Simulation summary

* MgMnF4 (magnesium manganese fluoride) (space group C2/c), (0 0 1) slab, 3.6 Å thick layer: r2SCAN+rVV10 maximum atom-resolved spin moment 4.420 μ_B
* Cs2RbMnO4 (cesium rubidium manganese oxide) (space group Imm2), (1 0 0) slab, 6.3 Å thick layer: HISS maximum atom-resolved spin moment 1.695 μ_B
* (1 0 0)-oriented paramontroseite vanadium dioxide surface (space group Pnma), 9.3 Å thick layer: hybrid DFT (HSE06) maximum atom-resolved spin moment 0.943 μ_B
* Ti-V-Co-Al compound TiVCoAl (space group F-43m), (1 1 0) slab, 8.4 Å thick layer: DFT (LDA) maximum atom-resolved spin moment 2.538 μ_B
* Tl2CrF6 (thallium chromium fluoride) (space group P-3m1), (10-11) slab, 10.4 Å thick layer: HISS maximum atom-resolved spin moment 1.756 μ_B
* FeBi2F8 (iron bismuth fluoride) (space group C2/m), (1 0 0) slab, 9.3 Å thick layer: DFT-PBEsol maximum atom-resolved spin moment 3.402 μ_B
* θ-MnN (space group I4/mmm), Ni substituting for Mn, 1 in 16: HSEsol maximum atom-resolved spin moment 3.692 μ_B
* NaSrRu2O6 (sodium strontium ruthenium oxide) (space group Pmc2_1), point defect Va_Sr (q = 0), periodic cell with 40 atoms: hybrid DFT (HSE06) maximum atom-resolved spin moment 1.624 μ_B
* Co4InO8 (cobalt indium oxide) (space group F-43m), (0 0 1) slab, 12.2 Å thick layer: hybrid DFT (HSE06) (remark: doubtful: differences from other cells or methods may come from unequal k-meshes, smearings or other settings) maximum atom-resolved spin moment 1.421 μ_B
* (0 0 1)-oriented trirutile-type nickel tantalate surface, 13.5 Å thick layer: hybrid DFT (HSE06) maximum atom-resolved spin moment 1.759 μ_B
* Li3SbNi2O6 (space group C2/m), (010) surface, 13.4 Å film: HISS maximum atom-resolved spin moment 1.757 μ_B
* Cd2HgSeTe2 (space group P3m1), point defect Va_Hg (q = 0) (site 1 of 2), periodic cell with 36 atoms: DFT (LDA) maximum atom-resolved spin moment 0.000 μ_B
* manganese tungstate (space group Cmcm): mTASK (remark: not the ground state) maximum atom-resolved spin moment 4.687 μ_B; vs experiment: MnWO4 (wolframite, monoclinic P2/c): ordered moment = 4.5 μB (for Mn, 9 K, neutron diffraction)
* SrNiF4 (strontium nickel fluoride), (010) thin film, film thickness ~7 Å, plane indexed on the ordered lattice, Br replacing the outermost F atoms: vdW-DF-cx maximum atom-resolved spin moment 1.604 μ_B
* Rb2OsF6 (rubidium osmium fluoride) (space group Fm-3m), (1 1 1) slab, 14.9 Å thick layer: r2SCAN+D3(BJ)-ATM maximum atom-resolved spin moment 1.204 μ_B
* FePtO3 (iron platinum oxide) (space group Cmmm): r2SCAN-L maximum atom-resolved spin moment 3.683 μ_B
* TlMnSbI6 (space group P312): HISS maximum atom-resolved spin moment 4.746 μ_B
* V-Mn-Al compound VMnAl2 (space group F-43m), (1 1 0) slab, 12.4 Å thick layer: DFT (LDA) (remark: doubtful) maximum atom-resolved spin moment 2.264 μ_B
* Sr2Cu2CoO2S2 (space group I4/mmm): hybrid DFT (HSE06) maximum atom-resolved spin moment 2.599 μ_B; vs experiment: ordered moment = 3.81 μB (for Co, powder neutron diffraction)
* NbMoS3Se (space group Cm), 2D sheet, 1 monolayer: rVV10 maximum atom-resolved spin moment 0.000 μ_B
* Mo4CoGaSe5S3 (space group Cm): DFT (r2SCAN) maximum atom-resolved spin moment 1.460 μ_B
* K3CrO8 (potassium chromium oxide) (space group I-42m): DFT (r2SCAN) maximum atom-resolved spin moment 1.120 μ_B
* Cu2ZnSnO4 (copper zinc tin oxide) (space group Pmm2), point defect Al_Zn, 1 out of 4: rVV10 maximum atom-resolved spin moment 0.535 μ_B
* (10-11)-oriented Eu2O2S surface (space group P-3m1), 5.9 Å thick layer: hybrid DFT (HSE06) maximum atom-resolved spin moment 6.002 μ_B
* (11-20)-oriented CrMoCN surface (space group P-3m1), 6.9 Å thick layer: r2SCAN+rVV10 (remark: doubtful: differences from other cells or methods may come from unequal k-meshes, smearings or other settings) maximum atom-resolved spin moment 1.980 μ_B
* NaAg2BiBr6 (sodium silver bismuth bromide) (space group R3), point defect Pt_Na, 1 out of 4: DD-r2SCANH maximum atom-resolved spin moment 0.741 μ_B
* tetragonal SrCuO2, point defect Mo_Sr, 1 out of 8: DFT (r2SCAN) (remark: doubtful: differences from other cells or methods may come from unequal k-meshes, smearings or other settings) maximum atom-resolved spin moment 1.301 μ_B
* UNI (space group P4/nmm): DFT (LDA) maximum atom-resolved spin moment 1.785 μ_B
* Rh2O3(II)-type iron(III) oxide (space group Pbcn), point defect Cl_O (site 1 of 2), 1 out of 24: DFT (r2SCAN) maximum atom-resolved spin moment 4.036 μ_B
* RhAg2F8 (rhodium silver fluoride) (space group C2/m), (0 0 1) slab, 8.7 Å thick layer: hybrid DFT (HSE06) maximum atom-resolved spin moment 0.713 μ_B
* Sc-Hf-Rh-Co compound ScHfRhCo (space group F-43m), (1 1 0) slab, 6.7 Å thick layer: DFT-PBEsol maximum atom-resolved spin moment 0.000 μ_B
* EuH2 (space group Pnma), (001) surface, 13.8 Å film: DFT (r2SCAN) maximum atom-resolved spin moment 6.557 μ_B